Calculated properties

- NiClBr in R3m, sheet, 2-layer stack: PBE+D3(BJ) theoretical band gap Eg 0.45 eV
- CuPt-ordered In2PAs in R3m: HSEsol theoretical band gap Eg 0.53 eV
- AlInP2 in Cm: GW (G0W0@PBE) theoretical band gap Eg 2.23 eV; vs experiment: Al0.5In0.5P (alloy, F-43m): smallest direct gap 2.69 eV (film, 5 K)
- ZnMgNF in P-6m2: PBEsol+D3 theoretical band gap Eg 0.00 eV
- CdZn3Te2Se2 in Fmm2: hybrid DFT (HSE06) theoretical band gap Eg 1.61 eV
- ZnSiCS in R3m, sheet, 3-layer stack: vdW-DF-C09 theoretical band gap Eg 0.00 eV
- BiS2(001) in C2/m, 22.0 Å thin film: WC theoretical band gap Eg 1.09 eV; vs experiment: bulk BiS2 (C2/m): optical gap 1.1 eV (at an unstated temperature, by UV-Vis-NIR spectroscopy)
- In3AlGa2N6 in Cm: DFT (r2SCAN) theoretical band gap Eg 1.07 eV
- CdZn7S2Se2Te4 in Pm: DFT-PBE theoretical band gap Eg 0.47 eV
- WCrN2 in Pmm2: DFT-PBE (remark: doubtful) theoretical band gap Eg 0.00 eV
- PbSn3Cs4I12 in Pm: PBE0 theoretical band gap Eg 3.46 eV
- rock salt BaS in Fm-3m: DFT-PBEsol theoretical band gap Eg 2.04 eV; vs experiment: band gap 4.0 eV
- wurtzite AlAs(10-10), 14.0 Å thin film: DFT-PBE theoretical band gap Eg 1.48 eV; vs experiment: bulk AlAs (F-43m): band gap 2.16 eV (298 K)
- PtSrSi in P213: DFT-PBEsol theoretical band gap Eg 0.00 eV
- cubic BaCl2(111), 4.3 Å thin film: PBE0@PBE theoretical band gap Eg 7.06 eV
- HfVSi in P4/nmm, (100) surface, 5.4 Å film: DFT-PBEsol theoretical band gap Eg 0.00 eV
- ZrHfO4 in I41/a: RPBE theoretical band gap Eg 4.32 eV
- wurtzite CdTe in P63mc, (10-10) surface, 16.2 Å film: PBE+D3 theoretical band gap Eg 1.11 eV; vs experiment: CdTe (P63mc): band gap 1.47 eV (film, UV-Vis absorption)
- Zn6S4TeSe in R3: DFT-PBEsol theoretical band gap Eg 1.41 eV
- Ge2Sc2Se5 in P-3m1, sheet, layer count 1: hybrid DFT (HSE06) theoretical band gap Eg 1.36 eV
- CuCo(11-20) in R-3m, 4.9 Å thin film: DFT-PBE theoretical band gap Eg 0.00 eV
- PdHfSi(010) in Pnma, 3.9 Å thin film: HSE03 theoretical band gap Eg 0.00 eV
- Sc2InAlN4 in Pmmm: GW (G0W0@PBE) theoretical band gap Eg 1.72 eV
- BiSbSe2Te in R3m, sheet, layer count 1: hybrid DFT (HSE06) theoretical band gap Eg 1.37 eV; vs experiment: bulk BiSbSe2Te (alloy, R-3m): band gap 0.26 eV (5 K, onset of infrared transmittance)